First-principles data

## OsO$_{4}$ (space group C2/c, #15)
r²SCAN results
atomization energy per atom: 4.87 eV atom⁻¹

## rhombohedral TaAgO$_{3}$ (space group R3c, #161)
r²SCAN, corrected for spin-orbit coupling results
computed E$_{g}$^dir: 2.29 eV

## Eu$_{2}$O$_{6}$S (space group C2/c, #15)
AM05 results
spin magnetic moment of Eu: 6.02 Bohr magnetons
spin magnetic moment of O: 0.24 Bohr magnetons

## rhombohedral B$_{4}$C (space group R$\bar{3}$m, #166)
LAK results
longitudinal acoustic velocity (v$_{L}$): 14.2 km/s
shear sound velocity: 8.97 km/s
Θ$_{D}$: 1498 K
experimental value: longitudinal speed of sound = 13.7 km/s (ceramic), transverse speed of sound = 8540 m/s (300 K), Debye temperature = 1480 K (polycrystal, from elastic constants, ultrasonic pulse-echo overlap)

## tetragonal YPO$_{4}$
r²SCAN results
mean atomic volume: 12.0 Å³ per atom
experimental value: volume = 11.87 Å³/atom (diffraction)

## V$_{2}$FeO$_{4}$ (space group Fd$\bar{3}$m, #227)
HSEsol results
net magnetization: 1.14 μB/atom
experimental value: saturation moment per atom = 0.151 μB (spinel, 4 K)

## Rb$_{3}$Ti$_{3}$O$_{20}$P$_{5}$ (space group Pca2$_{1}$, #29)
optB88-vdW results
a: 18.357 Å
unit-cell parameter b: 6.345 Å
c: 14.864 Å
experimental value: a = 18.297, b = 6.304, c = 14.794 Å (orthorhombic, single crystal, 296.15 K, single-crystal XRD, on the paper's own axes)

## CuCaP$_{2}$O$_{7}$ (space group P2$_{1}$/c, #14)
revPBE+D3 results
a: 5.254 Å
unit-cell parameter b: 8.059 Å
c: 13.258 Å
unit-cell angle β: 112.39 °

## hexagonal Mn$_{5}$Si$_{3}$
r²SCAN+D4 results
a: 6.937 Å
c: 4.804 Å
experimental value: a = 6.912, c = 4.81 Å (hexagonal)

## Bi$_{3}$TeO$_{9}$B (space group P6$_{3}$, #173)
r²SCAN, corrected for spin-orbit coupling results
formation enthalpy: -1.44 eV atom⁻¹

## zircon-type VHoO$_{4}$
GGA-PBEsol results
C33: 329 GPa
C44: 47.0 GPa
C66: 18.5 GPa
experimental value: C33 = 310.5 GPa, C44 = 48.5 GPa, C66 = 16.07 GPa

## fluorite CdF$_{2}$
PBEsol, at 300 K with vibrations, on the crystal relaxed again in that results
mean atomic volume: 13.3 Å³ per atom
experimental value: volume = 13.03 Å³/atom (diffraction)

## antifluorite K$_{2}$Se
revPBE results
mean atomic volume: 40.9 Å³ per atom
experimental value: volume = 37.69 Å³/atom (diffraction)

## Pb$_{2}$V$_{3}$O$_{18}$Se$_{5}$ (space group Pnma, #62), based on the r²SCAN + U crystal structure
HSE results
computed E$_{g}$^dir: 3.89 eV

## galaxite (Al$_{2}$MnO$_{4}$)
r²SCAN+D4 results
formation enthalpy: -2.99 eV atom⁻¹
experimental value: formation enthalpy = -2100.4 kJ/mol (cubic, 298 K)

## wurtzite AlN (space group P63mc)
B3LYP results
C33: 390 GPa
C44: 126 GPa
C66: 140 GPa
experimental value: C33 = 395 GPa (wurtzite), C44 = 120 GPa (wurtzite, 300 K), C66 = 130 GPa

## GaCr$_{2}$C (space group P6$_{3}$/mmc, #194)
vdW-DF-cx results
formation enthalpy: -0.20 eV atom⁻¹

## orthorhombic GaLiSe$_{2}$
BLYP results
mean atomic volume: 25.4 Å³ per atom
experimental value: volume = 22.98 Å³/atom (diffraction)

## MnEuO$_{3}$ (space group Pnma, #62)
revPBE results
a: 5.514 Å
unit-cell parameter b: 7.745 Å
c: 5.461 Å
experimental value: a = 5.866, b = 7.448, c = 5.34 Å (diffraction, on the paper's own axes)

## NaLuS2 (space group R-3m)
r²SCAN results
mean atomic volume: 21.6 Å³ per atom
experimental value: volume = 21.49 Å³/atom (293 K, diffraction)

## Hf$_{3}$Ge$_{2}$ (space group P4/mbm, #127)
HSE06, corrected for spin-orbit coupling results
formation enthalpy: -0.78 eV atom⁻¹

## La2S3 (space group Pnma)
HSE06+D3 results
formation enthalpy: -2.55 eV atom⁻¹
experimental value: formation enthalpy = -1184 kJ/mol

## olivine NiLiPO$_{4}$
r²SCAN0 results
computed E$_{g}$: 7.50 eV
experimental value: optical gap = 5.1 eV (powder, main absorption edge in diffuse reflectance)

## zinc-blende InSb (space group F-43m)
MACE-MPA-0 (a learned potential that was trained on PBE), at its own relaxed structure and not DFT's results
formation enthalpy: -0.12 eV atom⁻¹
experimental value: formation enthalpy = -30.5 kJ/mol (298.15 K)